## alpha-NbO(PO4), (001) facet
r²SCAN+rVV10 results
semilocal ionisation energy: 9.39 eV
semilocal electron affinity: 5.51 eV

## LiIn2S3I (Cm)
a search for surface states (r²SCAN+rVV10) results
calculated reach of empty surface states into the gap: 0.00 eV
calculated reach of filled surface states into the gap: 0.00 eV
calculated part of the gap that surface states fill: 0.00 eV

## LaPdGe (P63/mmc), (11-23) surface
r2SCAN results
work function: 3.43 eV

## Pd deposited on Pd(100) at 400 K at a rate of 0.5 ML/s
VASP (PBE) results
terrace barrier: 0.737 eV
descent barrier: 0.901 eV
log10 of the islands per cm²: 12.93
seed left bare at 1 ML: 29.9 %
atoms swapped into the seed: 0.0 %

## rhombohedral WS2, (0001) facet
band alignment in G0W0 (on r²SCAN's bands) results
ionisation energy by G0W0 at the most stable face: 5.80 eV
electron affinity by G0W0: 4.20 eV
measured: WS2 (R3m): ionisation energy 5.74 eV (film, 1 layer)

## BaPt2Ge2 (#139)
r2SCAN results
volume: 22.6 Å³/atom

## tetragonal perovskite PbTiO3
rev-vdW-DF2 results
energy of formation: -2.48 eV/atom
measured: formation enthalpy -286.5 kcal/mol, or -2.485 eV/atom (distorted CaTiO3 type, 298 K)

## equimolar H/NC/SiH3 monolayer on the carbon face of cubic SiC(111) under a strain of +2.6%
Our DFT code (r²SCAN) results
electron affinity: 5.77 eV

## AcPtIn (#189)
r2SCAN results
net moment: 0.00 μB/atom

## MgTi3Mo2Cu2 (#123)
r2SCAN results
volume: 15.4 Å³/atom

## Ir2CuAl (#225)
r2SCAN results
density: 14.98 g/cm³
cohesive energy: 5.85 eV/atom
states at Fermi level: 0.966 per eV per atom

## Sr3PO4N (C2/m)
r2SCAN results
volume: 14.3 Å³/atom

## Pb(AsF6)F3 (#15)
r2SCAN results
density: 4.91 g/cm³
energy above competing phases: 14 meV/atom
cohesive energy: 3.32 eV/atom

## NaAlGe3O8 (#8)
r2SCAN results
energy of formation: -2.14 eV/atom

## SrMo2As2 (#139)
r2SCAN results
net moment: 0.00 μB/atom

## Pb4Hf2Ta2O13 (#44)
r²SCAN+rVV10 results
energy of formation: -2.71 eV/atom

## ThIr3 (#221)
PBE results
density: 18.77 g/cm³
energy above competing phases: 102 meV/atom
cohesive energy: 7.64 eV/atom
states at Fermi level: 0.67 per eV per atom

## 2 nm thick TiN with Σ5(210) grain boundaries decorated with both Mg and O
PBE results
solution energy of copper: 1.11 eV
migration barrier of copper: 0.957 eV
boundary energy: 1.33 J/m²

## surface of HS–Si–NH–Si–Br dimers at an applied strain of +0.5%
PBE results
strain and crowding energy: 0.75 eV per dimer

## Th5Ge2S3 (I4/mmm)
PBE results
density: 9.16 g/cm³
energy above competing phases: 15 meV/atom
cohesive energy: 6.23 eV/atom
states at Fermi level: 0.58 per eV per atom

## Li2TiCl6 (#162)
TASK results
calculated excess of the least direct gap over the band gap in TASK: 0.02 eV

## rhombohedral CdUO4
r2SCAN results
volume: 12.6 Å³/atom
measured: CdUO4 (Cmmm): volume 14.09 Å³/atom (diffraction)

## Cs6PdS2 (#162)
r²SCAN+rVV10 results
density: 4.00 g/cm³
energy above competing phases: 131 meV/atom
cohesive energy: 2.42 eV/atom

## CsLuSe2 (#194)
r²SCAN+rVV10 results
energy of formation: -1.98 eV/atom

## TaO(PO4) (Cmcm)
HSE06 results
calculated least direct gap: 4.67 eV

## inverse perovskite Ba3PbO (Pm-3m)
r²SCAN+rVV10 results
density: 6.50 g/cm³
energy above competing phases: -66 meV/atom
cohesive energy: 4.17 eV/atom
states at Fermi level: 0.02 per eV per atom

## WFeP2 (P63/mmc)
r2SCAN results
net moment: 0.00 μB/atom

## GaN: the GaN(10−10) surface with 1 O and 3 H added, structure 8e8de2
r2SCAN results
energy from the start: -0.29 eV

## CF3/As-modified Ge(111) (θ_CF3 = 2/3, θ_As = 1/3)
PBEsol results
remark: counted from the hydrogen-terminated face
added surface stress: 0.429 N/m

## Si: silicon with 1 B and 2 Sb added, and 2 Si removed, structure d9a023
Our DFT code (PBEsol) results
energy from the start: -0.16 eV

## GaAs, doped with 10^18.45 cm⁻³ Be, grown at 660 °C with anion share 0.52
VASP (PBEsol with hybrid band edges) results
remark: in holes, at the solubility limit
log10 of the doping limit per cm³: 19.71

## Nb2CH2 (P-3m1), (0001) surface
r2SCAN results
surface energy: 1.04 J/m2